Computed values

| compound | symmetry | method | volume per atom [A^3/atom] | expt. |
|---|---|---|---|---|
| Be3H4ClF | P1, no. 1 | hybrid DFT (HSE06) | 12 | - |
| Al4O5Cl2 | Immm, no. 71 | HSE06+D3 | 12 | - |
| GaBS3 | Cc, no. 9 | HSEsol | 17 | - |
| FeCN2 | R-3m, no. 166 | DFT-PBE | 10 | FeCN2 (P63/mmc): volume = 10.87 Å³/atom (293 K, diffraction) |
| Ba2AsTe | R-3m, no. 166 | DFT-PBE | 41 | - |
| ThPO4F | P21/m, no. 11 | DFT (r2SCAN) | 15 | - |
| titanium ruthenium rhodium arsenide (Ti3Ru2RhAs3) | Amm2, no. 38 | DFT (r2SCAN) | 15 | - |
| BiCaO2Cl | Cmcm, no. 63 | HSE06+D3 | 18 | - |
| SnTl2CdPo4 | I-42m, no. 121 | r2SCAN+rVV10 | 34 | - |
| Sb2OS2 | Pnma, no. 62 | r2SCAN+D4 | 23 | Sb2OS2 (P-1): volume = 22.01 Å³/atom (diffraction) |
| Pb3O6S | P21/m, no. 11 | r2SCAN+rVV10 | 16 | volume = 16.23 Å³/atom (diffraction) |
| SrNi2(PO4)2·2H2O | C2/m | r2SCAN+U+rVV10 | 9 | volume = 9.52 Å³/atom (296 K, diffraction) |
| copper iron fluoride (CuFe2F8) | C2/m, no. 12 | r2SCAN+U | 13 | - |
| K2Cu3P2 | R-3m | hybrid DFT (HSE06) | 27 | - |
| cobalt oxide (CoO2) | Pnma, no. 62 | r2SCAN+rVV10 | 9 | CoO2 (Cm): volume = 10.12 Å³/atom (diffraction) |
| magnesium manganese oxide (Mg5Mn2O7) | I4/mmm, no. 139 | DFT (r2SCAN) | 10 | - |
| Ba3SiTeS4 | I4/mcm, no. 140 | HSEsol | 28 | - |
| AlCaBO4 | I-4, no. 82 | DFT (r2SCAN) | 11 | AlCaBO4 (Ccc2): volume = 12.89 Å³/atom (diffraction) |
| Cs4MgP2 | R-3m | r2SCAN+rVV10 | 45 | - |
| Cr3AsS7 | R3, no. 146 | DFT (r2SCAN) | 18 | - |
| Mn4Co3Al intermetallic | Im-3m, no. 229 | DFT (r2SCAN) | 12 | - |
| sodium cobalt titanium oxide (Na2CoTiO4) | P2/c, no. 13 | r2SCAN+U | 11 | - |
| PbSeBr6 | R-3, no. 148 | r2SCAN+rVV10 | 31 | - |
| KSbB2O6 | Cc, no. 9 | hybrid DFT (HSE06) | 13 | volume = 12.15 Å³/atom (293 K, diffraction) |
| barium copper manganese oxide (Ba4Cu3MnO8) | P42/mmc, no. 131 | r2SCAN+U | 15 | - |
| lithium cobalt iron sulfide (LiCo3FeS5) | P1, no. 1 | r2SCANh | 19 | - |
| manganese bismuth antimonide (Mn3BiSb2) | P63/mmc, no. 194 | DFT (r2SCAN) | 23 | - |
| SrTcRhSi2 | P4/nmm | DFT (r2SCAN) | 18 | - |
| CoBrCl | Pna21, no. 33 | r2SCAN+U | 29 | - |
| potassium iron fluoride (KFe2F7) | I4/mmm, no. 139 | r2SCAN+U | 12 | - |
| rubidium silver palladium fluoride (RbAgPd2F6) | R32, no. 155 | hybrid DFT (HSE06) | 15 | - |
| rubidium palladium sulfide (Rb2PdS3) | C2/c, no. 15 | optB86b-vdW | 28 | - |